Computed values

rock-salt TaC [Fm-3m]
functional: the RPA on formation and cohesion (on r2SCAN's orbitals)
E_f (RPA): -0.73 eV atom⁻¹
E_coh (RPA): 8.31 eV atom⁻¹
lab value: formation enthalpy = -35 kcal/mol (298 K), cohesive energy = 8.473 eV per atom (B1)

HfZr₂N₄ [Cmcm]
functional: the RPA on formation and cohesion (on r2SCAN's orbitals)
remark: from hcp Zr
E_f (RPA): -1.63 eV atom⁻¹

Heusler Co2NbAl [Fm-3m]
functional: the RPA on formation and cohesion (on r2SCAN's orbitals)
remark: from ferromagnetic hcp Co
E_f (RPA): -0.356 eV atom⁻¹

ZrSeS [P3m1]
functional: the RPA on formation and cohesion (on r2SCAN's orbitals)
remark: from hcp Zr
E_f (RPA): -1.62 eV atom⁻¹

chalcopyrite CuGaS2 [I-42d]
functional: the RPA on formation and cohesion (on r2SCAN's orbitals)
E_f (RPA): -0.74 eV atom⁻¹
E_coh (RPA): 3.60 eV atom⁻¹

CaAl₂O(BO₃)₂ [R-3c]
functional: the RPA on formation and cohesion (on r2SCAN's orbitals)
E_f (RPA): -3.13 eV atom⁻¹
E_coh (RPA): 6.16 eV atom⁻¹

Ba₂HOI [P3m1]
functional: the RPA on formation and cohesion (on r2SCAN's orbitals)
E_f (RPA): -1.98 eV atom⁻¹
E_coh (RPA): 3.89 eV atom⁻¹

Sr4CaCl10 [I4/m]
functional: the RPA on formation and cohesion (on r2SCAN's orbitals)
E_f (RPA): -2.82 eV atom⁻¹
E_coh (RPA): 4.11 eV atom⁻¹

LaHgGa [P6₃mc]
functional: the RPA on formation and cohesion (on r2SCAN's orbitals)
E_f (RPA): -0.632 eV atom⁻¹

La₂NCl [R-3m]
functional: the RPA on formation and cohesion (on r2SCAN's orbitals)
E_f (RPA): -1.71 eV atom⁻¹

Zr2Se3 [C2/m]
functional: the RPA on formation and cohesion (on r2SCAN's orbitals)
remark: from hcp Zr
E_f (RPA): -1.53 eV atom⁻¹

ScMg₂Zn [F-43m]
functional: the RPA on formation and cohesion (on r2SCAN's orbitals)
E_f (RPA): -0.11 eV atom⁻¹
E_coh (RPA): 2.06 eV atom⁻¹

antifluorite K₂O
functional: the RPA on formation and cohesion (on r2SCAN's orbitals)
E_f (RPA): -1.20 eV atom⁻¹
lab value: formation enthalpy = -86.4 kcal/mol (anti-fluorite, 298 K)

Co2VSi [Fm-3m]
functional: the RPA on formation and cohesion (on r2SCAN's orbitals)
remark: from ferromagnetic hcp Co
E_f (RPA): -0.334 eV atom⁻¹

La₃AlO₆ [Cmc2₁]
functional: the RPA on formation and cohesion (on r2SCAN's orbitals)
E_f (RPA): -3.58 eV atom⁻¹

MnP-type PtGe [Pnma]
functional: the RPA on formation and cohesion (on r2SCAN's orbitals)
E_f (RPA): -0.45 eV atom⁻¹
E_coh (RPA): 5.17 eV atom⁻¹
lab value: formation enthalpy = -90.79 kJ/mol (direct synthesis calorimetry)

ordered Zr₀.₅Ti₀.₅B₂ [P6/mmm]
functional: the RPA on formation and cohesion (on r2SCAN's orbitals)
remark: from hcp Zr and hcp Ti
E_f (RPA): -1.04 eV atom⁻¹

chalcopyrite CuBSe₂ [I-42d]
functional: the RPA on formation and cohesion (on r2SCAN's orbitals)
E_f (RPA): -0.27 eV atom⁻¹
E_coh (RPA): 3.66 eV atom⁻¹

Cu₂GeSeS₂ [Cmc2₁]
functional: the RPA on formation and cohesion (on r2SCAN's orbitals)
E_f (RPA): -0.38 eV atom⁻¹
E_coh (RPA): 3.42 eV atom⁻¹

ZnSnF₆ [R-3]
functional: the RPA on formation and cohesion (on r2SCAN's orbitals)
remark: from white Sn
E_f (RPA): -2.63 eV atom⁻¹

CeN [Fm-3m]
functional: the RPA on formation and cohesion (on r2SCAN's orbitals)
E_f (RPA): -1.578 eV atom⁻¹
lab value: formation enthalpy = -326 kJ/mol, or -1.69 eV/atom (rock salt)

Pb₃Zn₃V₂TeO₁₄ [P321]
functional: the RPA on formation and cohesion (on r2SCAN's orbitals)
E_f (RPA): -1.80 eV atom⁻¹

K₂NaGaP₂ [Ibam]
functional: the RPA on formation and cohesion (on r2SCAN's orbitals)
E_f (RPA): -0.59 eV atom⁻¹

TiV₂ [P6/mmm]
functional: the RPA on formation and cohesion (on r2SCAN's orbitals)
remark: from hcp Ti
E_f (RPA): 0.13 eV atom⁻¹

Ti₃NbC₄ [Cmmm]
functional: the RPA on formation and cohesion (on r2SCAN's orbitals)
remark: from hcp Ti
E_f (RPA): -0.88 eV atom⁻¹

TiVP [Pnma]
functional: the RPA on formation and cohesion (on r2SCAN's orbitals)
remark: from hcp Ti
E_f (RPA): -1.101 eV atom⁻¹

Li2PtIn8 [P4/mmm]
functional: the RPA on formation and cohesion (on r2SCAN's orbitals)
remark: from fcc In
E_f (RPA): -0.242 eV atom⁻¹

CaNiAs₂ [Cmcm]
functional: the RPA on formation and cohesion (on r2SCAN's orbitals)
remark: from grey As
E_f (RPA): -0.68 eV atom⁻¹

Heusler Co₂FeGa
functional: the RPA on formation and cohesion (on r2SCAN's orbitals)
remark: from ferromagnetic hcp Co
E_f (RPA): -0.242 eV atom⁻¹
lab value: formation enthalpy = -103 kJ/mol (give or take 0.027, at 298 K, by direct synthesis calorimetry)

Sc3Au5 [P4/mmm]
functional: the RPA on formation and cohesion (on r2SCAN's orbitals)
E_f (RPA): -0.81 eV atom⁻¹
E_coh (RPA): 4.34 eV atom⁻¹

Ca₂SbH [P4/nmm]
functional: the RPA on formation and cohesion (on r2SCAN's orbitals)
E_f (RPA): -0.98 eV atom⁻¹
E_coh (RPA): 3.02 eV atom⁻¹

RaBrCl [Pnma]
functional: the RPA on formation and cohesion (on r2SCAN's orbitals)
E_f (RPA): -2.67 eV atom⁻¹
E_coh (RPA): 3.90 eV atom⁻¹